Ba3Si4Se (space group Pnma) by r²SCAN => volume 31.6 Å³ per atom
zinc-blende InSb (space group F-43m) by r²SCAN+rVV10 => volume 34.6 Å³ per atom [measured: volume 34.12 Å³/atom (diffraction)]
CsAgThTe3 (space group Cmcm) by r²SCAN => volume 38.2 Å³ per atom
Tm₂GeO₅ (space group #14) by HSE06 => volume 12.9 Å³ per atom
PtInTe (space group R-3m) by r²SCAN+rVV10 => volume 24.4 Å³ per atom
La₂ZnO₂ (space group #139) by r²SCAN => volume 21.9 Å³ per atom
Ti₂GaN (space group #63) by revTPSS => volume 12.5 Å³ per atom
MgAu2I4 (space group P2/m) by r²SCAN => volume 38.0 Å³ per atom